Calculated properties

monoclinic RbBSe₃ (P2₁/c, monoclinic) / DFT-r2SCAN / conduction-band effective mass: 1.03 mₑ
orthorhombic Ga₃AlP₄ (Pmm2, orthorhombic), neutral phosphorus-on-gallium antisite defect (P_Ga) (site 2 of 2), 32-atom cell, chemical potentials of the pure elements / PET-MAD-S 1.6 (machine-learned potential) / formation energy E_f: 2.52 eV
In6Al4As8SbP (P1) / HSE06@PBE / calculated band-gap energy: 1.14 eV
trigonal AlGaP₂ (P3m1, trigonal), neutral phosphorus vacancy (V_P) (next to 3 Al and 1 Ga), 32 atoms/cell / DFT-PBE (remark: doubtful: the moment doesn't fit the electron count, so bands are partly filled on this k-mesh) / total magnetization of the cell: 0.668 μ_B / maximum site-projected spin moment: 0.054 μ_B
orthorhombic Na₂Se₃(110) (Cmc2₁, orthorhombic), t_film = 11.6 Å / DFT-PBEsol / mean nearest-neighbor separation: 2.638 Å / film thickness (nucleus to nucleus): 10.94 Å / closest atom–atom distance: 2.383 Å
GaSb, (110) film, about 13 Å thick, with As for the outermost Sb / DFT-PBEsol / VBM depth below vacuum: 4.62 eV
orthorhombic Zr₂NbC₃ (Immm, orthorhombic) / DFT-PBE / calculated density: 6.954 g/cc / mean nearest-neighbor separation: 2.295 Å / lattice parameter along the a axis: 3.271 Å / b: 4.627 Å / c-axis lattice parameter: 9.825 Å / average distance between Zr and its 6 nearest neighbours: 2.328 Å
InLiO (Cmmm), Pb substituting for In, under -0.8% of biaxial strain in the (110) plane (on the ordered crystal's own axes), 1 in 8 / PET-OMAD-S (machine-learned potential) / energy of substitution: 0.42 eV
ScSbSTe2 (Cm), sheet, 2 layers / HSEsol (remark: doubtful: the step to a band edge, which was taken from another method's bands, may not hold here) / calculated band-gap energy: 0.38 eV
β-ThCl₄ / r2SCAN+D3(BJ)-ATM / atomic volume: 27.2 Å3/atom [experimental value: volume = 26.88 Å³/atom (diffraction)]
L10 NiFe(101), t_film = 8.2 Å / DFT-PBE / average DOS within approximately ±0.2 eV of the Fermi level: 0.924 states/eV per atom / spin polarisation near the Fermi level: -64.97 % / maximum site-projected spin moment: 2.834 μ_B
Na2AlInSi4O12 (C2), Li substituting for Na (site 2 of 2), 1 in 4 / AM05 (remark: doubtful: it includes the strain energy of another functional's geometry) / energy of substitution: -0.02 eV
trigonal WMoAl₁₀ (P312, trigonal), iron incorporated on the aluminum sublattice (Fe_Al) (site 5 of 5), on 1 of 40 sublattice sites / DFT-r2SCAN (remark: doubtful) / total magnetization of the cell: 3.107 μ_B
diamond-cubic Ge / DFT-PBE / lattice parameter along the a axis: 5.761 Å / calculated density: 5.045 g/cc / mean nearest-neighbor separation: 2.495 Å / average distance between Ge and its 4 nearest neighbours: 2.495 Å [experimental value: a = 5.658 Å (diamond, 298 K), density = 5.323 g/cm³ (cubic, 298 K)]
monoclinic TiSnO₄ (P2₁/c, monoclinic) / DFT-PBEsol / calculated density: 6.188 g/cc / mean nearest-neighbor separation: 1.983 Å / lattice parameter along the a axis: 4.990 Å / b: 4.983 Å / c-axis lattice parameter: 4.978 Å / conventional-cell β: 91.20 °
orthorhombic ScInN₂ (Pmn2₁, orthorhombic), oxygen incorporated on the nitrogen sublattice (O_N) (next to 1 In and 3 Sc), on 1 of 16 sublattice sites / r2SCAN+D3(BJ)-ATM (remark: doubtful: it includes the strain energy of another functional's geometry) / energy of substitution: -2.34 eV
Ga6PAs2Sb3 (Pm), neutral P interstitial, 24-atom cell / DFT-PBE (remark: doubtful) / total magnetization of the cell: 0.115 μ_B / maximum site-projected spin moment: 0.026 μ_B
fcc Ir (Fm-3m), neutral C interstitial, 27-atom cell, from the pure elements / PET-OMat-S (machine-learned potential) / formation energy E_f: 2.26 eV
orthorhombic TiWTa₂Ge₄Si₄ (C222, orthorhombic) / DFT-PBEsol / atomic volume: 14.8 Å3/atom
monoclinic GeSi₃O₈ (C2, monoclinic), neutral silicon vacancy (V_Si) (site 2 of 2), 24 atoms/cell / DFT-PBEsol / total magnetization of the cell: 4 μ_B / maximum site-projected spin moment: 0.718 μ_B
orthorhombic Sr2Ge (Pnma) / MACE-MPA-0+D3(BJ) (machine-learned potential) / ΔEf: -0.58 eV per atom
cubic TaMn₂Al(110) (Fm3̄m, cubic), t_film = 4.2 Å / DFT-PBEsol / net spin moment: 0.79 μB/atom
monoclinic WMo₃Te₂S₆ (Pm, monoclinic) / DFT-r2SCAN / directionally averaged hole effective mass (harmonic mean): 0.955 mₑ
orthorhombic TaNb₂CN₂ (Imm2, orthorhombic), hafnium incorporated on the niobium sublattice (Hf_Nb) (site 2 of 2), doped with 25% hafnium, biaxially strained by +1.5% in the ordered crystal's own (001) plane / DFT-PBEsol / average DOS within approximately ±0.4 eV of the Fermi level: 0.379 states/eV per atom
orthorhombic WMoSe₄ (Pmmn, orthorhombic), nanosheet, 2 layers thick / r2SCAN+D3(BJ)-ATM / energy of cleavage: 0.33 J m⁻²
trigonal Al₂AsP(112̄0) (P3m1, trigonal), t_film = 3.9 Å / DFT-PBE (remark: doubtful: it includes the strain energy of another functional's geometry) / γ_surf: 0.63 J m⁻²
rhombohedral SnSbPS₆ (R3, rhombohedral), gallium incorporated on the tin sublattice (Ga_Sn), on 1 of 4 sublattice sites / PBE+D3(BJ) / lattice parameter along the a axis: 6.185 Å / c-axis lattice parameter: 19.54 Å / average bond length at the dopant site (6 nearest neighbors): 2.513 Å / relative change in volume per atom: -2.108 %
β-Si₃N₄(0001), t_film = 7.3 Å / r2SCAN+D4 (remark: doubtful: it includes the strain energy of another functional's geometry) / γ_surf: 3.22 J m⁻² [experimental value: Si3N4 (phase not stated): mean surface energy = 1.8 J/m² (clean powder surface)]
hexagonal SrAlGe(112̄0) (P6̄m2, hexagonal), t_film = 10.7 Å / r2SCAN+SOC / average DOS within approximately ±0.2 eV of the Fermi level: 0.403 states/eV per atom
tetragonal ZnCdTe₂ (P4̄m2, tetragonal) / PET-MAD-S 1.6 (machine-learned potential) / highest Γ-point phonon frequency of the simulation cell: 172.3 1/cm / excess enthalpy over a mechanical mixture of F4̄3m CdTe and F4̄3m ZnTe: 10.09 meV atom⁻¹
hexagonal RhCo (P6̄m2, hexagonal), nickel incorporated on the cobalt sublattice (Ni_Co), biaxial ε∥ = +2% on (0001), 12.5% Ni / DFT-PBEsol / lattice parameter along the a axis: 2.672 Å / c-axis lattice parameter: 4.087 Å / average bond length at the dopant site (12 nearest neighbors): 2.619 Å / relative change in volume per atom: 0.004 %
WGeSi (I4mm), (110) surface, 13.9 Å film / DFT-PBE / WF: 4.33 eV